First-principles data

[DFT-r2SCAN] IrO₆Sr₄ (R-3c) (remark: the magnetic order is undecided): largest atomic moment = 0.47 μB, magnetisation = 0.07 T, lead of parallel spins over the best other order = 0.0 meV per magnetic atom
[r2SCAN+U] Ba2CoO4 (P21/c): largest atomic moment = 2.94 μB, magnetisation = 0.00 T, lead of parallel spins over the best other order = -9 meV per magnetic atom [expt.: ordered moment = 2.69 μB (monoclinic, single crystal, for Co, 5 K, single-crystal neutron diffraction)]
[r2SCAN+U] Ga₄O₉V₂ (C2/m): largest atomic moment = 1.52 μB, magnetisation = 0.00 T, lead of parallel spins over the best other order = -12 meV per magnetic atom
[DFT-r2SCAN] O₈Sc₂V₃ (C2/m): largest atomic moment = 1.21 μB, magnetisation = 0.00 T, size of the spin polarisation at Fermi level = 0.00 %, lead of parallel spins over the best other order = -15 meV per magnetic atom
[DFT-r2SCAN] Al₄Mn₃ (Immm) (remark: the magnetic order is undecided): largest atomic moment = 3.38 μB, magnetisation = 0.00 T, size of the spin polarisation at Fermi level = 0.00 %, lead of parallel spins over the best other order = -95 meV per magnetic atom
[r2SCAN+U] BCrNi₂O₅ ludwigite: largest atomic moment = 2.44 μB, magnetisation = 0.00 T, lead of parallel spins over the best other order = -22 meV per magnetic atom
[DFT-r2SCAN] Bi₃Np (Pm-3m): largest atomic moment = 4.06 μB, magnetisation = 0.00 T, size of the spin polarisation at Fermi level = 0.00 %, lead of parallel spins over the best other order = -20 meV per magnetic atom
[DFT-r2SCAN] Fe13Pt3 (Pm-3m): largest atomic moment = 3.08 μB, magnetisation = 2.24 T, size of the spin polarisation at Fermi level = 43 %, lead of parallel spins over the best other order = 119 meV per magnetic atom
[DFT-r2SCAN] CrPd₄ (I4/m): largest atomic moment = 3.30 μB, magnetisation = 0.00 T, size of the spin polarisation at Fermi level = 0.00 %, lead of parallel spins over the best other order = -86 meV per magnetic atom
[DFT-r2SCAN] Ti4O3N (Pm-3m): largest atomic moment = 0.73 μB, magnetisation = 0.04 T, size of the spin polarisation at Fermi level = 1 %
[r2SCAN+rVV10] In₄LiZr₃ (I4/mmm) (remark: the magnetic order is undecided): largest atomic moment = 0.13 μB, magnetisation = 0.04 T, size of the spin polarisation at Fermi level = 5 %, lead of parallel spins over the best other order = -1 meV per magnetic atom
[DFT-r2SCAN] Ac₆IrO₁₂ (R-3) (remark: the magnetic order is undecided): largest atomic moment = 1.24 μB, magnetisation = 0.10 T
[DFT-r2SCAN] Co₂Ni₁₅Sc₂ (P6₃/mmc): largest atomic moment = 1.95 μB, magnetisation = 0.58 T, size of the spin polarisation at Fermi level = 70 %, lead of parallel spins over the best other order = 19 meV per magnetic atom
[DFT-HSE06] BaMnPF (P4/nmm): largest atomic moment = 4.17 μB, magnetisation = 0.00 T, lead of parallel spins over the best other order = -345 meV per magnetic atom
[DFT-r2SCAN] Ga₃IrTi₂ (P6₃/mmc): largest atomic moment = 0.78 μB, magnetisation = 0.25 T, size of the spin polarisation at Fermi level = 55 %, lead of parallel spins over the best other order = 18 meV per magnetic atom
[r2SCAN+U] O₉V₄Zn₂ (C2/c) (remark: the magnetic order is undecided): largest atomic moment = 1.47 μB, magnetisation = 0.00 T, lead of parallel spins over the best other order = -5 meV per magnetic atom
[DFT-r2SCAN] C₄Zr₅ (R-3m) (remark: the magnetic order is undecided): largest atomic moment = 0.06 μB, magnetisation = 0.03 T, size of the spin polarisation at Fermi level = 29 %
[DFT-r2SCAN] Ti6IrGa (Pm-3): largest atomic moment = 0.44 μB, magnetisation = 0.33 T, size of the spin polarisation at Fermi level = 16 %, lead of parallel spins over the best other order = 7 meV per magnetic atom
[DFT-r2SCAN] CoCuN₂Sr₂ (Pmmm): largest atomic moment = 1.41 μB, magnetisation = 0.00 T, size of the spin polarisation at Fermi level = 0.00 %, lead of parallel spins over the best other order = -353 meV per magnetic atom
[r2SCAN+rVV10] Ca₂GdO₃ (P-3m1): largest atomic moment = 6.95 μB, magnetisation = 0.00 T, size of the spin polarisation at Fermi level = 0.00 %, lead of parallel spins over the best other order = -34 meV per magnetic atom
[DFT-r2SCAN] AlPtV (P6₃/mmc): largest atomic moment = 1.91 μB, magnetisation = 0.00 T, size of the spin polarisation at Fermi level = 0.00 %, lead of parallel spins over the best other order = -166 meV per magnetic atom
[DFT-r2SCAN] C₄Hf₄Ta (I4/m) (remark: the magnetic order is undecided): largest atomic moment = 0.11 μB, magnetisation = 0.03 T, size of the spin polarisation at Fermi level = 6 %, lead of parallel spins over the best other order = 4 meV per magnetic atom
[DFT-r2SCAN] CuGaO₅PrSr (Cc) (remark: 4f moments left out): largest atomic moment = 0.52 μB, magnetisation = 0.00 T
[DFT-r2SCAN] BiTi₃ (Cmcm): largest atomic moment = 0.78 μB, magnetisation = 0.00 T, size of the spin polarisation at Fermi level = 0.00 %, lead of parallel spins over the best other order = -31 meV per magnetic atom